DFT results

PET-OMat-S+D3(BJ) (machine-learned potential) run on monoclinic Sb2SeSTe [P2/m] finished: volume = 27.4 Å³ per atom
r2SCAN run on tetragonal AgInSe2 [P4/nmm] finished: volume = 22.7 Å³ per atom [measured: AgInSe2 (I-42d): volume 27.27 Å³/atom (diffraction)]
r2SCAN+rVV10 run on stishovite (SiO2) [P42/mnm] finished: volume = 7.8 Å³ per atom [measured: volume 7.77 Å³/atom (300 K, diffraction)]
PBEsol run on monoclinic AlGa7As4Sb4 [Pm] finished: volume = 25.6 Å³ per atom